Ag$_2$BaSnS$_4$ (space group No. 12)
functional: LDA
formation energy from the elements: -0.80 eV per atom

MgZn2O3 (space group Cmc21)
functional: PBE
formation energy from the elements: -1.98 eV per atom

ZnMn2Te4 (space group Fd-3m)
functional: SCAN
remark: doubtful: it includes the strain energy of another functional's geometry
formation energy from the elements: -0.41 eV per atom

Zr2PdPtGeSi (space group Pmm2)
functional: PBEsol
formation energy from the elements: -0.95 eV per atom

SrCoMn3O8 (space group R-3m)
functional: PBE+U
formation energy from the elements: -2.05 eV per atom

AgInSn (space group No. 44)
functional: PBE
remark: doubtful: it includes the strain energy of another functional's geometry
formation energy from the elements: 0.07 eV per atom

MnFeNi (space group No. 107)
functional: MACE-MPA-0 (machine-learned potential)
formation energy from the elements: 0.02 eV per atom

PbGe$_2$Se$_3$ (space group No. 71)
functional: SevenNet-l3i5 (machine-learned potential)
formation energy from the elements: -0.30 eV per atom

TlGaPAs (space group No. 160)
functional: PBE
remark: doubtful: it includes the strain energy of another functional's geometry
formation energy from the elements: -0.08 eV per atom

ReMoS$_3$Se (space group No. 156)
functional: LDA
remark: doubtful: it includes the strain energy of another functional's geometry
formation energy from the elements: -0.73 eV per atom

CoTi2 (space group P-3m1)
functional: PET-OMat-S (machine-learned potential)
formation energy from the elements: -0.03 eV per atom

AgTe$_3$ (space group No. 229)
functional: PBE
formation energy from the elements: -0.02 eV per atom

FeSe, sheet
functional: LDA
remark: doubtful
formation energy from the elements: -0.16 eV per atom

AuIn3 (space group Pm-3n)
functional: PBEsol
formation energy from the elements: 0.01 eV per atom

BiGaO3 (space group R-3c)
functional: PBE
formation energy from the elements: -1.44 eV per atom

K2TaNbO6 (space group P4/mmm)
functional: LAK
remark: doubtful: it includes the strain energy of another functional's geometry
formation energy from the elements: -2.88 eV per atom

GeO$_2$ (germanium oxide) (space group No. 56)
functional: TPSS
remark: doubtful: it includes the strain energy of another functional's geometry
formation energy from the elements: -1.47 eV per atom
measured: GeO2 (phase not stated): formation enthalpy -580 kJ/mol (298 K)

SnTe$_2$ (tin ditelluride) (space group No. 122)
functional: SevenNet-l3i5+D3(BJ) (machine-learned potential)
formation energy from the elements: -0.06 eV per atom

Li$_4$AgF$_5$ (space group No. 139)
functional: PET-MAD-S 1.6 (machine-learned potential)
formation energy from the elements: -2.65 eV per atom

WCu (space group Pmma)
functional: PBEsol
formation energy from the elements: 0.36 eV per atom

W$_7$Nb (space group No. 115)
functional: PET-OMat-S (machine-learned potential)
formation energy from the elements: 0.11 eV per atom

ScIn$_2$GaO$_6$ (space group No. 146)
functional: PBE
remark: doubtful: it includes the strain energy of another functional's geometry
formation energy from the elements: -2.03 eV per atom

HgZnSe$_2$ (space group No. 12)
functional: r2SCAN+D3(BJ)
formation energy from the elements: -0.31 eV per atom

AlInO$_3$ (space group No. 167)
functional: r2SCAN
formation energy from the elements: -2.48 eV per atom

Ti$_6$GaAlC$_2$ (space group No. 123)
functional: PW91
remark: doubtful: it includes the strain energy of another functional's geometry
formation energy from the elements: -0.64 eV per atom

Mn2NiCdSb2 (space group R3m, No. 160)
functional: PBEsol
formation energy from the elements: 0.19 eV per atom

TiO$_2$ (titania) (space group No. 137)
functional: r2SCAN
formation energy from the elements: -3.21 eV per atom
measured: TiO2 (P42/mnm): formation enthalpy -943.9 kJ/mol (298 K, CODATA review of thermochemical data)

SnGeO$_4$ (space group No. 82)
functional: PBE+D3
remark: doubtful: it includes the strain energy of another functional's geometry
formation energy from the elements: -1.43 eV per atom

MgSeO (space group No. 146)
functional: r2SCAN
remark: doubtful: it includes the strain energy of another functional's geometry
formation energy from the elements: -1.51 eV per atom

CoPt$_2$Ni (space group No. 8)
functional: SevenNet-l3i5 (machine-learned potential)
formation energy from the elements: -0.06 eV per atom

WMo (space group No. 166)
functional: PBE
remark: doubtful: it includes the strain energy of another functional's geometry
formation energy from the elements: 0.40 eV per atom

IrCoSi$_2$ (space group No. 4)
functional: SCAN
remark: doubtful: it includes the strain energy of another functional's geometry
formation energy from the elements: -0.59 eV per atom